Sn5Ge10C (P3m1) was studied in GGA-PBEsol, where its enthalpy of formation equals 0.28 eV/atom.
Within GGA-PBEsol, Zr₂IrCo (R3̄m) (applied [110]–[001] shear of +1.5%) is found to have a magnetic moment per atom of 0.00 μ_B/atom.
Within r2SCAN+D3(BJ), GaAlP2 (P63mc) is found to have an enthalpy of formation of -0.33 eV/atom.
Within r²SCAN, BST50 (Fm3̄m) is found to have a computed bandgap energy of 2.19 eV. Experiment gives Ba0.5Sr0.5TiO3 (alloy, Pm-3m) an optical gap of 3.2 eV (film, spin-coated at 8000 rpm on Si(100), annealed 850 C, reflectance Tauc plot).
palladium silicide (P6̄2m) (-1% equibiaxial strain in (101̄0)) was studied in r2SCAN+rVV10, where its V/N equals 13.9 Å³ per atom. Experiment gives unstrained Pd2Si (P-62m) a volume of 13.94 Å³/atom (diffraction).
In2Al5As4Sb3 (R3m) (+0.75% uniaxial strain along [0001]) was studied in r²SCAN, where its V/N equals 27.3 Å³ per atom.
Within rigid-ion Morse (force field), SiO2 (P6322) (-0.8% uniaxial strain along [0001]) (remark: doubtful) is found to have a total energy per atom referenced to zero strain of 0.683 meV/atom and a uniaxial stress σ (positive in tension) of -1.603 GPa.
CaSb₄ (P2₁/c) was studied in LDA (remark: doubtful: it includes the strain energy of another functional's geometry), where its enthalpy of formation equals -0.24 eV/atom.